Simulation summary

* iron nickel oxide FeNi₃O₄ (space group Pm-3m, cubic): PBE (remark: not the ground state) largest on-site spin moment 3.816 μ_B, mixing enthalpy with respect to Fm-3m FeO and Fm-3m NiO 4.672 meV atom⁻¹
* iron niobium oxide FeNbO₄ (space group F222, orthorhombic): PBE+U largest on-site spin moment 4.134 μ_B
* ordered Sn₀.₅Si₀.₅O₂ (space group Cmmm, orthorhombic), N substituting for O (4-fold site), substitution level 1/16: PBEsol (remark: doubtful) largest on-site spin moment 0.574 μ_B
* magnesium iron fluoride MgFeF₄, film, in (100) orientation,, approximately 10 Å in thickness, {110}-oriented in the parent tetragonal frame, chlorine in place of the outermost fluorine: PBEsol largest on-site spin moment 3.461 μ_B
* Sc2In2GaN5 (space group R3m), neutral N interstitial, 30-atom cell: PBEsol largest on-site spin moment 0.133 μ_B
* Ni₄O₈SiTi (space group F-43m, cubic): PBEsol largest on-site spin moment 1.514 μ_B
* lanthanum scandium ruthenium oxide LaSc₂RuO₆ (space group R3, rhombohedral): r²SCAN largest on-site spin moment 0.625 μ_B
* wolframite-type MnO₄W, (001)-oriented surface, 7.5 Å thick layer: PBE+U largest on-site spin moment 4.502 μ_B
* potassium nickel oxide K₂NiO₂ (space group I4/mmm, tetragonal): r²SCAN largest on-site spin moment 1.284 μ_B
* lithium strontium titanium hydride LiSrTiH₆ (space group F-43m, cubic): PBE largest on-site spin moment 0.649 μ_B
* cadmium manganese telluride CdMnTe₂ (space group Cm, monoclinic): r²SCAN largest on-site spin moment 4.311 μ_B
* barium sodium osmium oxide Ba₂NaOsO₆ (space group Fm-3m, cubic), Cs substituting for Ba, substitution level 1/8: HSE06 largest on-site spin moment 0.330 μ_B
* cobalt oxide Co₅O₈ (space group F-43m, cubic): r²SCAN largest on-site spin moment 2.712 μ_B
* manganese bismuth telluride MnBi₂Te₄ (space group R-3m, rhombohedral), two-dimensional crystal, 1 monolayer: LDA largest on-site spin moment 4.210 μ_B
* gadolinium europium oxide GdEuO₂ (space group R3m, rhombohedral), (11-20)-oriented surface, 7.7 Å thick layer: PBE largest on-site spin moment 6.680 μ_B
* magnesium telluride MgTe (space group P6₄22, hexagonal), neutral Mg vacancy, 24-atom host supercell: PBE largest on-site spin moment 0.000 μ_B
* sodium chromium fluoride NaCrF₄ (space group P2/m, monoclinic): HSEsol largest on-site spin moment 2.380 μ_B
* lithium tin chloride LiSnCl₃ (space group R3c, rhombohedral), Mg substituting for Li, substitution level 1/6: PBE (remark: doubtful) largest on-site spin moment 0.361 μ_B
* willemite-II N₄Si₃, Ga substituting for Si, substitution level 1/12: PBEsol largest on-site spin moment 0.070 μ_B
* Rb2PdC2 (space group P-3m1), P substituting for C, under -0.75% of biaxial strain in the (0001) plane, 1 in 12: PBE largest on-site spin moment 0.079 μ_B
* chromium manganese oxide CrMn₂O₆, two-dimensional crystal: HSE06 largest on-site spin moment 3.096 μ_B
* NiPS₃ (space group C2/m, monoclinic): r2SCAN+rVV10 largest on-site spin moment 1.356 μ_B [measured: ordered moment 1.05 μB (monoclinic layered honeycomb, for Ni, quoted from earlier experiment)]
* magnesium manganese oxide Mg₂Mn₃O₈ (space group C2/m, monoclinic): revPBE largest on-site spin moment 2.433 μ_B
* manganese chloride MnCl₃ (space group P3₂12, trigonal), two-dimensional crystal, 2L: rVV10 (remark: not the ground state) largest on-site spin moment 3.433 μ_B
* ThCr2B6 (space group Immm), F substituting for B (site 2 of 2), 16.7% F: HSE06 (remark: doubtful: differences from other cells or methods may come from unequal k-meshes, smearings or other settings) largest on-site spin moment 1.831 μ_B
* hafnium niobium titanium oxide HfNbTi₂O₈ (space group Cmm2, orthorhombic): PBE largest on-site spin moment 0.341 μ_B
* CuCrS2 (space group R3m): vdW-DF2 largest on-site spin moment 2.961 μ_B [measured: ordered moment 2.37 μB (for Cr, by neutron diffraction)]
* Ag, film, in (0001) orientation,, thickness of about 14 Å, with substitution of the outermost Ag by Fe: PW91 (remark: doubtful) largest on-site spin moment 2.995 μ_B
* Cs2CoNiCl6 (space group P-3m1): optB88-vdW largest on-site spin moment 2.490 μ_B
* titanium vanadium oxide TiVO₄ (space group Pc, monoclinic), (010)-oriented surface, 4.6 Å thick layer: PBE largest on-site spin moment 0.880 μ_B
* zirconium tin sulfide ZrSnS₄ (space group P3m1, trigonal), P substituting for S (site 4 of 4), substitution level 1/16: PBE+D3(BJ) largest on-site spin moment 0.204 μ_B
* Ru₂Rh₃Co₃ intermetallic (space group P3m1, trigonal), Zn substituting for Rh (site 1 of 3), 8.33% Zn-doped: PBEsol largest on-site spin moment 1.746 μ_B